Task: estimate the LDA result for GaAl2As3 (Immm) (remark: without LO-TO splitting).
Answer: top optical phonon 247 cm-1

Task: estimate the PET-OMat-S (machine-learned potential) result for rutile SnO2 (P42/mnm) (+1.6% uniaxial strain along [110], other dimensions held) (remark: without LO-TO splitting).
Answer: top optical phonon 687 cm-1
Experimentally, unstrained SnO2 (rutile, P42/mnm) has a highest zone-centre phonon of 776 cm⁻¹ (single crystal, B2g, Raman).

Q: What does GGA-PBEsol give for tetragonal TaSbO₅ (P4/nmm, #129) (remark: without LO-TO splitting)?
A: The top optical phonon is 908 cm-1.

Task: estimate the GGA-PBEsol result for tetragonal BaAg₂AuZn (I4mm, #107) (remark: without LO-TO splitting).
Answer: top optical phonon 181 cm-1

Q: What does GFN1-xTB (tight binding) give for trigonal NbW₃S₂Se₆ (P3m1, #156) (remark: without LO-TO splitting)?
A: The top optical phonon is 413 cm-1.

Q: What does r²SCAN give for cubic TiMnCoSn (F4̄3m, #216) (+3% biaxial (001) strain at constant perpendicular cell length) (remark: without LO-TO splitting)?
A: The top optical phonon is 258 cm-1.

Task: estimate the GGA-PBEsol result for triclinic ordered MgSn₀.₇₅Ge₀.₂₅Sb₂ (P1, #1) (remark: without LO-TO splitting).
Answer: top optical phonon 258 cm-1

Q: What does r²SCAN give for tetragonal NbNi (P4/mmm, #123) (remark: without LO-TO splitting)?
A: The top optical phonon is 241 cm-1.

Task: estimate the MACE-MPA-0 (machine-learned potential) result for hexagonal magnesium monosulfide (MgS) (P6₃mc, #186) (remark: without LO-TO splitting).
Answer: top optical phonon 399 cm-1
Experiment gives MgS (Fm-3m) a highest zone-centre phonon of 240 cm⁻¹ (infrared spectroscopy).

Q: What does r2SCAN+D4 give for tetragonal Rb₂CdF₂Cl₂ (I4/mmm, #139) (at p = 6 GPa) (remark: without LO-TO splitting)?
A: The top optical phonon is 433 cm-1.

Q: What does PET-OMat-S (machine-learned potential) give for trigonal Mg₃Zn₂HgS₆ (P3m1, #156) (remark: without LO-TO splitting)?
A: The top optical phonon is 387 cm-1.

Q: What does HSE give for tetragonal Sc₂Se (I4/mmm, #139) (remark: without LO-TO splitting)?
A: The top optical phonon is 320 cm-1.

Task: estimate the PET-OMAD-S (machine-learned potential) result for rhombohedral Al₅N₂AsSb₂ (R3m, #160) (remark: without LO-TO splitting).
Answer: top optical phonon 680 cm-1

Q: What does HSE give for orthorhombic Ir₂AgZn₃ (Cmmm, #65) (remark: without LO-TO splitting)?
A: The top optical phonon is 227 cm-1.

Q: What does GGA-PBEsol give for tetragonal LaNiO₂ (P4/mmm, #123) ((100) plane strained biaxially by -2%) (remark: without LO-TO splitting)?
A: The top optical phonon is 612 cm-1.

Q: What does PET-MAD-S 1.6 (machine-learned potential) give for hexagonal YTlSSe (P6̄m2, #187) (ε = -3.6% along [0001], all other strain components zero) (remark: without LO-TO splitting)?
A: The top optical phonon is 281 cm-1.

Task: estimate the PET-MAD-S 1.6+D3(BJ) (machine-learned potential) result for tetragonal silicon(IV) bromide (SiBr₄) (I4̄2m, #121) (remark: without LO-TO splitting).
Answer: top optical phonon 462 cm-1

Task: estimate the MACE-MPA-0+D3(BJ) (machine-learned potential) result for orthorhombic ZrCl₃Br (Pmn2₁, #31) (remark: without LO-TO splitting).
Answer: top optical phonon 408 cm-1

Task: estimate the GGA-PBEsol result for MnGaGe (P4/nmm) (-3.6% biaxial strain in the (100) plane, other dimensions held) (remark: without LO-TO splitting).
Answer: top optical phonon 319 cm-1

Q: What does PET-OMat-S (machine-learned potential) give for Cd3Zn3S2Se4 (P3m1) (remark: without LO-TO splitting)?
A: The top optical phonon is 299 cm-1.

Q: What does GGA-PBEsol give for cubic CsRbNaAlH₆ (F4̄3m, #216) ((001) plane strained biaxially by -0.5%) (remark: without LO-TO splitting)?
A: The top optical phonon is 1448 cm-1.

Q: What does GGA-PBEsol give for rhombohedral ordered Mg₀.₂Cd₀.₈S₀.₄Te₀.₆ (R3m, #160) (remark: without LO-TO splitting)?
A: The top optical phonon is 359 cm-1.

Task: estimate the r²SCAN result for tetragonal Sr₄ZnIn (P4/mmm, #123) (ε = +2.4% along [001], all other strain components zero) (remark: without LO-TO splitting).
Answer: top optical phonon 107 cm-1

Task: estimate the GGA-PBEsol result for rhombohedral ordered PbS₀.₆Se₀.₄ (R3̄m, #166) (remark: without LO-TO splitting).
Answer: top optical phonon 227 cm-1

Q: What does optB86b-vdW give for IBr (Cmcm) (remark: doubtful: it relaxed to a cell whose proportions differ from the given one's by over 8%; without LO-TO splitting)?
A: The top optical phonon is 179 cm-1.

Q: What does Stillinger-Weber (force field) give for rhombohedral ordered Cd₀.₈Zn₀.₂S₀.₈Se₀.₂ (R3m, #160) (remark: without LO-TO splitting)?
A: The top optical phonon is 423 cm-1.

Task: estimate the SevenNet-l3i5 (machine-learned potential) result for rhombohedral VSnO₂ (R3̄m, #166) (remark: without LO-TO splitting).
Answer: top optical phonon 496 cm-1

Task: estimate the r²SCAN result for tetragonal CoNi₃ (I4/mmm, #139) (remark: without LO-TO splitting).
Answer: top optical phonon 280 cm-1

Q: What does r²SCAN give for Mn3Pb (P63/mmc) (remark: doubtful; without LO-TO splitting)?
A: The top optical phonon is 208 cm-1.

Task: estimate the PBEsol+D3(BJ) result for tetragonal K₂AlH₅ (P4/mmm, #123) (remark: without LO-TO splitting).
Answer: top optical phonon 1574 cm-1

Q: What does PET-OMat-S (machine-learned potential) give for tetragonal NbIr₂Cu (I4/mmm, #139) (remark: without LO-TO splitting)?
A: The top optical phonon is 210 cm-1.

Q: What does HSE give for tetragonal TiTaCu (P4/nmm, #129) (at p = 9 GPa) (remark: without LO-TO splitting)?
A: The top optical phonon is 279 cm-1.